DFT results

formula, space group, system, method, remark, result, observed
SrCaHfNbO6, #216, -, revTPSS, doubtful: it includes the strain energy of another functional's geometry, formation energy from the elements -3.04 eV per atom, -
Sr2ScNbO6, #123, -, MACE-MPA-0 (machine-learned potential), -, elastic tensor component C44 66.41 GPa, -
NaCsGeCl6, #216, +0.8% biaxial strain parallel to (110), HSE06@PBE, -, computed minimum direct energy gap 2.793 eV, -
monoclinic AgSbS2, #15, "uniaxial ε_[001] = +1.5%, ε_⊥ = 0", PBE0@PBE, -, computed band gap 2.81 eV, "unstrained AgSbS2 (miargyrite, C2/c): band gap = 1.7 eV"
Al3B3N4As2, #156, -, r²SCAN+D3(BJ), -, average volume per atom 13.0 Å^3/atom, -
In6Cr2PtO8, R-3m, -, PBE+U, -, formation energy from the elements -1.63 eV per atom, -
α-MoSi2, #139, -, PET-MAD-S 1.6 (machine-learned potential), without LO-TO splitting, highest optical phonon frequency at Γ 424 cm⁻¹, highest zone-centre phonon = 440 cm⁻¹ (Raman scattering)
Zn5S4Te, #119, -3% biaxial strain parallel to (001), Stillinger-Weber (force field), -, average volume per atom 21.3 Å^3/atom, -
RbSe4I, #216, -, GGA-PBEsol, doubtful: it includes the strain energy of another functional's geometry, formation energy from the elements 0.15 eV per atom, -
AgHg2GaS4, #31, -, SCAN, -, average volume per atom 23.5 Å^3/atom, -
W4CrN5, #87, 3 GPa, GGA-PBEsol, -, a 6.829 Å; lattice constant c 4.197 Å; calculated density 14.55 g/cm³; average nearest-neighbor distance 2.084 Å; ⟨d⟩ from the Cr site to its 6 NNs 2.058 Å, -
GaAlP2, #160, +1.2% biaxial strain parallel to (0001), GGA-PBEsol, -, lattice strain perpendicular to the (0001) planes -0.602 %, -
KLaHf2O6, #38, -, GGA-PBEsol, -, mean electronic dielectric constant ε_∞ 4.566; long-wavelength refractive index n_∞ averaged over polarisation directions 2.137, -
PbSiCSn, #156, -, rev-vdW-DF2, -, electronic density of states near the Fermi level (within about 0.4 eV) 0.333 states/eV per atom, -
Pb4SSe2Te, R3m, -, GFN1-xTB (tight binding), -, average volume per atom 26.3 Å^3/atom, -
AsAlO3, #160, -, PW91, -, hole effective mass (harmonic mean over directions) 1.443 m0, -
MoAl, #65, "uniaxial ε_[100] = +4.5%, ε_⊥ = 0", rSCAN, doubtful, average electron speed at the Fermi level 6.079 10⁵ m/s, -
FeCoSi4, #123, -, WC, -, electronic density of states near the Fermi level (within about 0.4 eV) 0.602 states/eV per atom, -
ScPO4, I-4, -, revPBE+D3(BJ)-ATM, -, lowest Γ-point phonon frequency excluding acoustic modes (imaginary reported as negative) 81.11 cm⁻¹, -
Ta2Nb3N5, #187, -2.25% biaxial strain parallel to (0001), r²SCAN, doubtful, electronic density of states near the Fermi level (within about 0.2 eV) 0.038 states/eV per atom, -
MgSiO3, #31, 2 GPa, PET-OMAD-S (machine-learned potential), -, average volume per atom 12.9 Å^3/atom, MgSiO3 (Pbca) at ambient pressure: volume = 10.42 Å³/atom (diffraction)
SnSi4C5, #160, +3% biaxial strain parallel to (0001), LDA, -, "hole effective mass (harmonic mean over directions) 0.653 m0; strain energy 31.59 meV atom⁻¹; average in-plane normal stress (+ tensile, − compressive) 14.37 GPa", -
Ta, #229, -, LDA, -, electronic density of states near the Fermi level (within about 0.2 eV) 1.285 states/eV per atom; average electron speed at the Fermi level 6.288 10⁵ m/s, -
TiWSi4, Amm2, -, MACE-MPA-0 (machine-learned potential), doubtful: it relaxed to a cell whose proportions differ from the given one's by over 8%, formation energy from the elements -0.29 eV per atom, -
Sn2HfTiO6, #38, "uniaxial ε_[001] = +2.4%, ε_⊥ = 0", GGA-PBEsol, -, average nearest-neighbor distance 1.972 Å; minimum first-shell coordination distance d_min of O 1.818 Å; distance from oxygen to the furthest atom in its first coordination sphere 2.201 Å, -
Mn2FePd3, #65, +1.8% [100]/[001] shear strain, LAK, -, electronic density of states near the Fermi level (within about 0.2 eV) 0.472 states/eV per atom; spin polarization near the Fermi level -48.46 %; maximum spin magnetic moment on a single atom 3.946 Bohr magnetons, -
HfTi2VO8, #65, -0.8% biaxial strain parallel to (010), GGA-PBE, -, maximum spin magnetic moment on a single atom 0.827 Bohr magnetons, -
NbCrGe, #189, "uniaxial ε_[0001] = +4.5%, ε_⊥ = 0", GGA-PBEsol, -, average nearest-neighbor distance 2.532 Å; minimum first-shell coordination distance d_min of Cr 2.426 Å; distance from chromium to the furthest atom in its first coordination sphere 2.953 Å, -
Mg4ZnO5, #87, -, GGA-PBE, -, bulk modulus K 155 GPa, -
NbFe, Cmmm, -, GGA-PBE, not the ground state, electronic density of states near the Fermi level (within about 0.2 eV) 0.785 states/eV per atom; average electron speed at the Fermi level 4.945 10⁵ m/s; spin polarization near the Fermi level 5.87 %; maximum spin magnetic moment on a single atom 1.837 Bohr magnetons, -
ZrGe3O8, #65, -, MACE-MPA-0 (machine-learned potential), -, Hill shear modulus 104.0 GPa; Hill-averaged Young's modulus 262.5 GPa; Poisson's ratio (Hill) 0.262; v_L (polycrystal) 7.518 km s⁻¹; shear sound speed (polycrystalline) 4.268 km s⁻¹; elastic-constant Debye temperature T_D 643.2 K, -
rock-salt AgCl, #225, +4.5% [001]/[110] shear strain, GGA-PBEsol, without LO-TO splitting, highest optical phonon frequency at Γ 124 cm⁻¹, "unstrained AgCl (Fm-3m): highest zone-centre phonon = 105 cm⁻¹ (290 K, far-infrared reflection)"